Simulation summary

Crystal & Space group & System & Method & Remark & Result & measured \\
\hline
GeSi2O6 & C222 & -0.5% uniaxial strain along [100] & MACE-MPA-0 (machine-learned potential) & - & atomic volume 14.8 Å3/atom & - \\
TiHfSe4 & P-3m1 & - & rev-vdW-DF2 & - & average DOS within approximately ±0.2 eV of the Fermi level 0.192 states/eV per atom & - \\
trigonal ordered Mg$_{0.375}$Zn$_{0.625}$S$_{0.875}$Se$_{0.125}$ & P3m1 & - & HSE06@PBE & - & calculated E$_{gap}$ 2.84 eV & - \\
marcasite-type FeSe2 & Pnnm & -1% biaxial strain in the (010) plane & PBE & - & lowest zone-centre optic mode frequency (negative when imaginary) 145.8 1/cm & - \\
Li2Nb2O3S3 & R3 & - & PBEsol & - & formation energy from the elements -1.68 eV per atom & - \\
hexagonal Se$_{2}$TaTe$_{2}$W & P-6m2 & under uniaxial strain of -0.8% in the [1-100] direction & rev-vdW-DF2 & - & lattice parameter a 3.473 Å; c 13.52 Å; density ρ 9.101 g/cm^3; mean nearest-neighbour distance 2.670 Å; minimum first-shell distance around Se 2.607 Å; longest Se–X distance (X = first-shell neighbor) 2.614 Å & - \\
epsilon-Fe & - & (0001) biaxial strain, ε$_{∥}$ = +1.5%, ε$_{⊥}$ = 0 & MEAM (force field) & - & strain energy 6.153 meV atom⁻¹; avg. in-plane stress (+ = tension) 5.339 GPa & - \\
Ga2AlN3 & C2/c & - & MACE-MPA-0 (machine-learned potential) & - & formation energy from the elements -0.42 eV per atom & - \\
ZnSnN2 & P3m1 & - & PBE & - & lattice parameter a 3.424 Å; c 5.544 Å; density ρ 6.256 g/cm^3; mean nearest-neighbour distance 2.066 Å & - \\
hexagonal GaS & - & ε$_{biax}$ = +4.5% in the (0001) plane & HSE06@PBE & - & calculated min. direct gap 1.438 eV & unstrained GaS (hexagonal layered, P63/mmc): smallest direct gap = 3.1 eV \\
hexagonal Ga$_{2}$InP$_{3}$ & P6$_{3}$mc & - & GFN1-xTB (tight binding) & - & stiffness matrix element C44 28.57 GPa; isotropic Poisson ratio (VRH) 0.291; estimated Vickers hardness (empirical correlation) 5.291 GPa; polycrystalline longitudinal sound velocity 5.392 km s⁻¹; transverse sound velocity v$_{t}$ of the polycrystalline aggregate 2.925 km s⁻¹; Debye temperature Θ$_{D}$ from the average sound velocity 339.4 K & - \\
ScCu2 & I4/mmm & - & LDA & - & atomic volume 13.8 Å3/atom & - \\
monoclinic C$_{2}$Se$_{2}$Zn & Pc & ε$_{biax}$ = +1.2% in the (010) plane & PBE+SOC & - & calculated E$_{gap}$ 0.00 eV & - \\
hexagonal ordered W$_{0.5}$Mo$_{0.5}$Co$_{3}$ & P-6m2 & under uniaxial strain of -1.5% in the [11-20] direction & SevenNet-0 (machine-learned potential) & - & atomic volume 11.5 Å3/atom & - \\
rhombohedral CoMgO$_{2}$ & R-3m & - & PW91 & - & net magnetization 0.75 Bohr magnetons per atom & - \\
Sc2InYN4 & P2/m & - & PET-MAD-S 1.6 (machine-learned potential) & - & incompressibility 176 GPa & - \\
cubic Au$_{3}$Ge & Fm-3m & - & LDA & doubtful: the result may owe much to the strain of another method's geometry & average DOS within approximately ±0.2 eV of the Fermi level 0.207 states/eV per atom; avg. Fermi velocity v$_{F}$ 10.95 10⁵ m/s & - \\
face-centered cubic Ni & - & - & LDA & - & calculated E$_{gap}$ 0.00 eV & band gap = 0 eV (a metal, no gap) \\
rhombohedral Li$_{7}$NbO$_{6}$ & R3 & (10-10) biaxial strain, ε$_{∥}$ = +3%, ε$_{⊥}$ = 0 & HSE06@PBE & - & calculated min. direct gap 5.969 eV & - \\
trigonal CHg$_{2}$OSr & P3m1 & - & PBEsol & - & density ρ 9.240 g/cm^3; mean nearest-neighbour distance 2.329 Å; lattice parameter a 3.897 Å; c 7.061 Å; d$_{avg}$ (Hg site to first-shell neighbours) 2.249 Å & - \\
rhombohedral ordered GaP$_{0.75}$Sb$_{0.25}$ & R3m & - & GFN1-xTB (tight binding) & - & lowest zone-centre optic mode frequency (negative when imaginary) 32.72 1/cm & - \\
monoclinic ordered Zr$_{0.5}$Ti$_{0.5}$Mo$_{0.5}$W$_{0.5}$O$_{4}$ & Pm & - & PET-OMat-S (machine-learned potential) & doubtful: it relaxed to a cell whose proportions differ from the given one's by over 8% & atomic volume 12.3 Å3/atom & - \\
IrRu2NbO8 & Cmm2 & - & LDA & - & atomic volume 10.6 Å3/atom & - \\
rhombohedral CoNi$_{2}$RuSi$_{8}$ & R3m & under 8 GPa & GFN1-xTB (tight binding) & - & atomic volume 14.1 Å3/atom & - \\
trigonal CaMgTe$_{2}$ & P3m1 & ε$_{biax}$ = +3.6% in the (0001) plane & PBE0@PBE & - & calculated E$_{gap}$ 3.29 eV & - \\
trigonal MgSe$_{3}$Te$_{3}$Zn$_{5}$ & P3m1 & +2.25% [11-20]/[0001] shear strain & CHGNet 0.3.0 (machine-learned potential) & - & lowest zone-centre optic mode frequency (negative when imaginary) 14.81 1/cm & - \\
tetragonal SeZn & P4/nmm & ε$_{biax}$ = +1.5% in the (001) plane & PBE+D3(BJ) & - & ε(0) 13.5 & unstrained SeZn (zincblende, F-43m): static permittivity = 9.2 \\
α-Sn & - & - & optB88-vdW & - & average DOS within approximately ±0.2 eV of the Fermi level 0.093 states/eV per atom & - \\
orthorhombic ordered In$_{0.75}$Al$_{0.25}$Sb & Pmm2 & ε$_{biax}$ = +0.75% in the (100) plane & PBEsol & - & longest In–X distance (X = first-shell neighbor) 2.832 Å; out-of-plane strain normal to (100) -0.501 % & - \\
Se$_{4}$TaW & - & two-dimensional crystal, uniaxial Δa/a$_{0}$ = +4.8%, with a the shortest lattice vector & PBE & - & calculated E$_{gap}$ 0.00 eV & - \\
ordered Ga$_{0.5}$Al$_{0.5}$Te & - & two-dimensional crystal, biaxially strained in plane by +1.6% & PBE+D3(BJ) & doubtful & ionization energy 5.39 eV & - \\
cubic Ge$_{2}$O$_{6}$ScTa & Fm-3m & - & mBJ & - & electron effective mass 0.36 m0 & - \\